{"compound": "RbFeSe2", "space_group": "C2/c", "system": "+1.6% biaxial strain in the (010) plane", "experimental value": "unstrained RbFeSe2 (C2/c): ordered moment 2.66 μB (powder, for Fe, neutron diffraction)", "method": "mTASK", "largest spin moment on one atom [μB]": 3.797}
{"compound": "Cs2NaFeCl6 double perovskite", "space_group": "No. 225", "system": "applied [001]–[110] shear of +2.25%", "experimental value": "unstrained Cs2NaFeCl6 (Fm-3m): ordered moment 3.4 μB (for Fe, 1.5 K, neutron powder diffraction)", "method": "LDA", "largest spin moment on one atom [μB]": 3.880}